formula	space group	case	functional	remark	result	expt.
RuCo	Pm-3m, cubic	-	PW91	doubtful: it includes the strain energy of another functional's geometry	relative total energy (Cmmm phase taken as zero) -48.67 meV per atom	-
Fe5Mn3Pt2	R-3m, rhombohedral	-	PBE	-	a 4.136 Å; length of lattice vector c 25.39 Å; density ρ 11.05 g/cm3; average nearest-neighbor distance 2.444 Å	-
CaHfCu10	P6/mmm, hexagonal	-	PET-OMat-S (machine-learned potential)	-	lowest optical phonon frequency at Γ (imaginary shown as negative) 28.30 cm^-1	-
rhombohedral LiNbO3	R3c, rhombohedral	-	SevenNet-0 (machine-learned potential)	-	volume 11 A^3/atom	volume 10.62 Å³/atom (diffraction)
Cs2MnNiI6	P-3m1, trigonal	uniaxial strain ∥ [1-100]: -1.2%	PBE	doubtful	orientationally averaged effective hole mass (harmonic average) 2.273 m_e	-
Ga2AsSb	P-4m2, tetragonal	at the lattice parameters of In2AsSb	PET-OMAD-S+D3(BJ) (machine-learned potential)	-	C44 30.84 GPa; ν (Hill average) 0.046; polycrystalline P-wave velocity 3.475 km s⁻¹; vt (polycrystal) 2.397 km s⁻¹; Debye temperature from elastic wave velocities 249.2 K	-
TiSn2S3Se3	P3m1	-0.8% uniaxial strain along [1-100]	PBE+D3(BJ)	doubtful: the cells may differ in a second way, such as a distortion that only some of them made, so their differences needn't come from the stated change	average nearest-neighbor distance 2.565 Å; shortest Ti nearest-neighbour distance 2.434 Å; longest Ti–X distance (X = first-shell neighbor) 2.633 Å	-
zinc-blende GaN	-	3 GPa	GFN1-xTB (tight binding)	-	volume 13 A^3/atom	GaN (P63mc) at ambient pressure: volume 11.52 Å³/atom (diffraction)
Al3GaO6	Cm, monoclinic	(010) plane strained biaxially by -4.5%	LDA	-	calculated minimum direct energy gap 4.393 eV	Al3GaO6 (alloy, R-3c): band gap 7.88 eV (film, XPS energy-loss onset)
rock-salt NbC	Fm-3m, cubic	-	LDA	-	density of electronic states g(E) within roughly 0.2 eV on either side of the Fermi level 0.372 states/eV per atom	-
Heusler FeCo2In	Fm-3m, cubic	(001) plane strained biaxially by +1.5%	PBE	-	Fermi velocity averaged over the Fermi surface 4.827 10⁵ m/s; highest spin magnetic moment among all atomic sites 2.825 μ_B; E_strained − E_unstrained 2.969 meV per atom; ⟨σ∥⟩ (tension positive) 2.427 GPa	-
Cd2Ta2O7	Fd-3m	-	SCAN	-	calculated minimum direct energy gap 2.997 eV	-
PdSe	P63/mmc, hexagonal	uniaxial strain ∥ [0001]: -1%	PBE	-	calculated bandgap 0.0 eV	unstrained PdSe (P42/m): band gap 0.2 eV (thermal gap)
MgSn5O6	Cm, monoclinic	uniaxial strain ∥ [010]: +2.4%	HSE06+D3(BJ)	-	calculated minimum direct energy gap 2.446 eV	-
TaNbAsP	Pmm2, orthorhombic	uniaxial strain ∥ [010]: -1.6%	r2SCAN	doubtful	density of electronic states g(E) within roughly 0.2 eV on either side of the Fermi level 0.128 states/eV per atom	-
Sr2AlNbO6	P4/mmm, tetragonal	-	PBE	-	lowest optical phonon frequency at Γ (imaginary shown as negative) -35.71 cm^-1	-
Sn3Mo3C4Ge2	P3m1, trigonal	-	r2SCAN+rVV10	-	heat of formation 0.5 eV per atom	-
HfTiO4	P-421m	+0.5% uniaxial strain along [100]	B3LYP	-	calculated minimum direct energy gap 4.200 eV	-
VReS4	-	sheet	r2SCAN	-	orientationally averaged effective hole mass (harmonic average) 2.743 m_e	-
Y2NiMnO6	P-6m2, hexagonal	-	PBEsol	-	magnetic moment per atom 0.4 μ_B/atom	Y2NiMnO6 (P21/c): saturation moment per atom 0.497 μB (polycrystal, 5 K, magnetization up to 5 T)
AgAuTe	Cmcm, orthorhombic	-	optB88-vdW	doubtful: it relaxed to a cell whose proportions differ from the given one's by over 8%	heat of formation 0.2 eV per atom	-
Hf3ZrS3Se5	P3m1, trigonal	(0001) plane strained biaxially by +3.6%	PBE+D3(BJ)	-	volume 25 A^3/atom	-
Pd2TeSeS2	-	sheet	PBE0@PBE	doubtful	CBM depth below vacuum 3.7 eV	-
In3GaP2As2	Amm2	at 1 GPa	PBE+D3(BJ)	-	calculated minimum direct energy gap 0.243 eV	-
BaSrZr2O6	Amm2	-	PBEsol	-	electron band mass 0.51 m_e	-
Hf3Ni7C2	P63/mmc	-	PBE	-	a 4.984 Å; length of lattice vector c 13.42 Å	-
InAlN2	P3m1, trigonal	-	MACE-MPA-0 (machine-learned potential)	-	C44 53.35 GPa; ν (Hill average) 0.303; Vickers hardness (empirical model) 9.998 GPa; polycrystalline P-wave velocity 6.625 km s⁻¹; vt (polycrystal) 3.523 km s⁻¹; Debye temperature from elastic wave velocities 495.7 K	-
RbCd2AsS	I-4m2, tetragonal	-	PBE	without LO-TO splitting	highest Γ-point phonon frequency 284 cm^-1	-
MgMnTe2	Cm	-	AM05	-	magnetic moment per atom 0.0 μ_B/atom	-
SiGe	Pm, monoclinic	(001) plane strained biaxially by +1%	HSE06@PBE	-	calculated minimum direct energy gap 0.816 eV	-
Nb3Mo2CN4	Amm2, orthorhombic	-	SevenNet-0 (machine-learned potential)	-	bulk modulus B0 296 GPa	-
La2RuVO6	P4/mmm, tetragonal	5 GPa	WC	doubtful	density of electronic states g(E) within roughly 0.2 eV on either side of the Fermi level 0.498 states/eV per atom; highest spin magnetic moment among all atomic sites 1.203 μ_B	-